At the PBEsol+DMFT level, ZnNiSc₂ in P4/mmm, #123 shows a calculated energy band gap of 0.00 eV. According to optB86b-vdW, Ag₄PdCu in C2/m, #12 has a calculated energy band gap of 0.00 eV. At the PBEsol level, TiBaAs₂ in P6₃/mmc, #194 ((0001)-plane biaxial strain: +3.6%) shows a calculated energy band gap of 0.00 eV. At the HSE12s level, AgK₂F₅ in P4/mmm, #123 (remark: doubtful: it relaxed to a cell whose proportions differ from the given one's by over 8%) shows a calculated energy band gap of 2.12 eV. According to HSE06, AlLuY₂O₆ in R-3, #148 (constrained to the La₂LuAlO₆ lattice) has a calculated energy band gap of 5.70 eV. According to r²SCAN+SOC, AlGa₅PSb₅ in P3m1, #156 has a calculated energy band gap of 0.00 eV. According to GW (G0W0@HSE06), SnZn₂Se₃S in Cm, #8 has a calculated energy band gap of 2.69 eV. According to AM05, Al₃Ga₂P₄As in Imm2, #44 (under 2 GPa pressure) has a calculated energy band gap of 1.42 eV. In the lab, unstrained TiS3 (P21/m) shows a band gap of 1.3 eV. According to HSEsol, TiS₃ in Cmcm, #63 ((010)-plane biaxial strain: -1.5%) has a calculated energy band gap of 0.88 eV. At the MVS level, MgTe2 in Pnnm shows a calculated energy band gap of 1.40 eV. According to DSH, scheelite-type WBaO₄ in I4₁/a, #88 ((001)-plane biaxial strain: -3%) has a calculated energy band gap of 8.14 eV. According to r2SCAN, Sn₄GeSi₃ in R3m, #160 ([1-100]–[0001] shear strain: +4.5%) has a calculated energy band gap of 0.00 eV. At the r²SCAN+SOC level, GaCdF₆ in R-3, #148 shows a calculated energy band gap of 0.00 eV. At the r2SCAN level, Pb2HgSTe2 in P-3m1 shows a calculated energy band gap of 0.00 eV. According to TPSSh, GaZn₃ScSe₆ in R3m, #160 has a calculated energy band gap of 0.26 eV. At the HSE06 level, Pt5Ni in Amm2 shows a calculated energy band gap of 0.00 eV. At the HSE06 level, TiZn₆O₈ in Fm-3m, #225 shows a calculated energy band gap of 3.30 eV. Experimentally, unstrained SnO2 (P42/mnm) has a band gap of 3.6 eV (300 K, optical). At the mBEEF level, cassiterite (SnO₂) ((110)-plane biaxial strain: -1%) shows a calculated energy band gap of 1.88 eV. At the HSE06 level, Zn₂HgMgSe₄ in P3m1, #156 (constrained to the MgHgZn₂S₄ lattice) shows a calculated energy band gap of 1.76 eV. At the LDA level, AuSrO₂ in P4/mmm, #123 shows a calculated energy band gap of 0.00 eV. As measured, BaTiSe3 (P31c) has a band gap of 0.2 eV (lowest absorption edge in polarised infrared transmission). According to r²SCAN+D3(BJ), BaTiSe3 in P4mm has a calculated energy band gap of 0.00 eV. At the HSE06 level, Ga₃PAs₂ in I4/mmm, #139 (constrained to the In₃PAs₂ lattice) shows a calculated energy band gap of 0.00 eV. According to HISS, SnMgBr₆ in R-3, #148 has a calculated energy band gap of 2.64 eV. At the PBEsol level, Pb₃SrSe₄ in Cmmm, #65 shows a calculated energy band gap of 0.58 eV. According to rev-vdW-DF2, As₄Se₅ in P2₁/m, #11 (under 6 GPa pressure) has a calculated energy band gap of 0.51 eV. According to HSE06, Mg₂SrPAs in P3m1, #156 (constrained to the CaMg₂PAs lattice) has a calculated energy band gap of 1.85 eV. According to PBEsol, Co₃V₂ in Immm, #71 (under 12 GPa pressure) has a calculated energy band gap of 0.00 eV. According to HSE06, PtCoSe₄ in P2/m, #10 ([010] axis strained uniaxially by +1.5%) has a calculated energy band gap of 0.00 eV. According to HSE06+D3(BJ), Lu₂BrClI₄ in Pm, #6 has a calculated energy band gap of 3.35 eV. At the r2SCAN level, InRuMg₂ in Imm2, #44 shows a calculated energy band gap of 0.00 eV. According to HSE06, W2Ti4C5Si in P3m1 has a calculated energy band gap of 0.00 eV. At the HSE06 level, SrCO3 in Imm2 (on the lattice of BaCO3) shows a calculated energy band gap of 5.57 eV.